First-principles data

Within HSE06@PBE, the (110) surface of zinc-blende GaP [F-43m] (9.6 Å film) is found to have a conduction band minimum below the vacuum level of 4.1 eV. As measured, it has an electron affinity of 3.74 eV ((110) face, photoemission ionisation energy less the band gap).
Within AM05, W is found to have a volume per atom of 15 A^3/atom. Experimentally, it has a volume of 15.85 Å³/atom (diffraction).
ScGaO3 [No. 12] was studied in GGA-PBEsol (remark: doubtful), where its reciprocal of the direction-averaged inverse hole effective mass equals 1.367 m₀.
Within PBEsol+D3(BJ), an isolated sheet of Al2TeSe (remark: doubtful) is found to have an ionisation energy of 4.6 eV.
Within GGA-PBEsol, the neutral N self-interstitial (N_{i}) in GaAl3N4 [No. 6] (32-atom simulation cell, with respect to the elemental phases) is found to have an E_f of 4.4 eV.
the β-Si3N4(0001) surface (thickness t = 7.3 Å) was studied in r²SCAN, where its conduction band minimum below the vacuum level equals 3.5 eV. Experimentally, Si3N4 (amorphous) has an electron affinity of 2.1 eV.
Within GGA-PBE, the InGa2Al3Sb6(100) surface [No. 5] (thickness t = 13.3 Å) is found to have a mean nearest-neighbour (NN) spacing of 2.698 Å, a slab thickness between the outermost nuclei of 11.99 Å and a shortest interatomic distance of 2.669 Å.
A neutral Ca-site vacancy (V_{Ca}) in Ba2CaWO6 [No. 87] (40 atoms per supercell) was studied in r²SCAN, where its cell spin magnetic moment equals 2 Bohr magnetons and its maximum local spin moment equals 0.135 Bohr magnetons.
An isolated sheet of Hf2ZrS6 [No. 12] (2L) was studied in TPSS, where its conduction band minimum below the vacuum level equals 5.3 eV.
Within GGA-PBEsol, the FeB-type HfSi(100) surface [No. 62] (thickness t = 3.4 Å) is found to have a workfunction of 3.3 eV.
Within optB88-vdW, TaMoS2Se2 [No. 156] is found to have an average DOS within approximately ±0.4 eV of the Fermi level of 0.359 states/eV per atom.
the NbVO5(010) surface [No. 8] (thickness t = 3.7 Å) was studied in r²SCAN+rVV10, where its ionisation energy equals 7.1 eV.
MgCdZn2O4 [No. 10] was studied in SevenNet-l3i5 (machine-learned potential), where its volume per atom equals 11 A^3/atom.
Within r²SCAN+SOC, the PaC2(001) surface [No. 139] (thickness t = 15.2 Å) (remark: doubtful: it includes the strain energy of another functional's geometry) is found to have a surface energy γ of 1.7 J/m^2.
Within LDA, a neutral W-site vacancy (V_{W}) in WTeO6 [No. 148] ((0001) biaxial strain ε = +1% (indexed on the ordered crystal's axes), 32 atoms per cell, elemental reference states) (remark: doubtful: it includes the strain energy of another functional's geometry) is found to have an E_f of 19.0 eV.
Within GGA-PBE, the TaNbO5(010) surface [No. 11] (thickness t = 7.7 Å) is found to have a surface energy γ of 0.6 J/m^2.
the Cs2GeCl6(111) surface [No. 225] (thickness t = 17.1 Å) was studied in GGA-PBE (remark: doubtful: it includes the strain energy of another functional's geometry), where its surface energy γ equals 0.0 J/m^2.
Within LDA, HfZrO4 [No. 7] is found to have a computed E_g of 3.7 eV.
A neutral Te-site vacancy (V_{Te}) (site 2 of 2) in Mo2SSeTe2 [No. 156] (24 atoms per supercell) was studied in HSE (remark: doubtful), where its cell spin magnetic moment equals 0.500 Bohr magnetons and its maximum local spin moment equals 0.229 Bohr magnetons.
Within GGA-PBEsol, the hexagonal FeTe(11-20) surface (thickness t = 8.0 Å) is found to have an average DOS within approximately ±0.4 eV of the Fermi level of 1.148 states/eV per atom, a near-E_F spin polarization of -38.55 % and a maximum local spin moment of 1.653 Bohr magnetons.
Within GGA-PBE, TaNb3O10 [No. 6] is found to have a volume per atom of 18 A^3/atom.
Within r²SCAN, Co3PtGeSi3 [R3] is found to have an average DOS within approximately ±0.4 eV of the Fermi level of 0.373 states/eV per atom.
the alpha-Ga(010) surface (thickness t = 15.5 Å) was studied in GGA-PBE (remark: doubtful), where its average DOS within approximately ±0.2 eV of the Fermi level equals 0.503 states/eV per atom.
A Na-for-Li substitution (Na_{Li}) (site 1 of 2) in Li2ScInO4 [No. 119] (substituted fraction x = 1/8) was studied in GGA-PBEsol, where its unit cell dimension a equals 4.258 Å, its c-axis length equals 9.403 Å, its mean dopant–neighbour distance over the 4 closest atoms equals 2.245 Å and its relative variation of the volume per atom equals 1.782 %.
Within LAK, the TlGaTe2(101) surface [No. 140] (thickness t = 7.9 Å) is found to have an ionisation energy of 4.9 eV.
Within revTPSS, the alpha-quartz BeF2(0001) surface (thickness t = 10.6 Å) is found to have an ionisation energy of 9.7 eV.
A Hg-for-In substitution (Hg_{In}) in Ag3In2Sn [No. 123] (substituted fraction x = 1/8) was studied in PBEsol+D3(BJ), where its average DOS within approximately ±0.4 eV of the Fermi level equals 0.334 states/eV per atom.
ThCr2Si2-type LaCo2P2 was studied in SCAN, where its average DOS within approximately ±0.4 eV of the Fermi level equals 0.680 states/eV per atom.
Within PBE+D3(BJ), Bi substituting for Hf in 1T-HfS2 [P-3m1] (1 in 9) is found to have a unit cell dimension a of 3.664 Å, a c-axis length of 5.655 Å, a mean dopant–neighbour distance over the 6 closest atoms of 2.741 Å and a relative variation of the volume per atom of 1.200 %.
Within r²SCAN, the Hf2ZrCN(11-20) surface [No. 160] (thickness t = 9.7 Å) is found to have a workfunction of 3.4 eV.
the Cu(111) surface (thickness t = 8.3 Å) was studied in GGA-PBEsol, where its computed E_g equals 0.0 eV. As measured, bulk Cu (Fm-3m) has a band gap of 0 eV (a metal, no gap).
A neutral Mo vacancy (site 2 of 6) in Li2Mo6P3Cl3 [Pm] (28-atom cell, from the pure elements) was studied in PET-OMat-S+D3(BJ) (machine-learned potential), where its E_f equals 1.1 eV.